Computed values

Within GGA-PBE, cubic perovskite CaRuO3 is found to have a cell volume per atom of 12.0 Å3/atom. In experiments on CaRuO3 (Pnma), the volume is 11.29 Å³/atom (diffraction).

tetragonal FeGa3 (space group P42/mnm, no. 136) (ε_biax = +3% in the (001) plane, all other strains zero) was studied in GGA-PBE, where its mean nearest-neighbour distance equals 2.437 Å, its shortest bond length from Ga to its first coordination sphere equals 2.434 Å and its longest center-to-vertex distance in the Ga coordination polyhedron equals 2.541 Å.

Within GGA-PBE, a 2D slab of CoCl2 (+1.5% uniaxial strain along the shortest lattice vector) (remark: without LO-TO splitting) is found to have a top zone-centre optical mode of 243 cm-1.

Within rev-vdW-DF2, monoclinic SnCdO2 (space group Cm, no. 8) (-1.5% (010) biaxial strain) (remark: doubtful: the gap is so narrow that the bands may be crossed or inverted) is found to have a calculated direct gap E_g,dir of 0.781 eV.

orthorhombic BaSrZr2O6 (space group Amm2, no. 38) (ε_biax = +2% in the (001) plane, all other strains zero) was studied in GGA-PBEsol, where its electron band mass equals 0.58 m0.

Within PBE+D3, CeLaSb2Te2 (space group P4mm) (remark: doubtful: it includes the strain energy of another functional's geometry) is found to have a formation energy from the elements of -1.23 eV per atom.

cubic B4SbAs3 (space group P-43m, no. 215) was studied in GFN1-xTB (tight binding), where its cell volume per atom equals 13.8 Å3/atom.

monoclinic LaAlNb2O8 (space group C2, no. 5) was studied in GGA-PBEsol (remark: doubtful: it includes the strain energy of another functional's geometry), where its formation energy from the elements equals -2.86 eV per atom.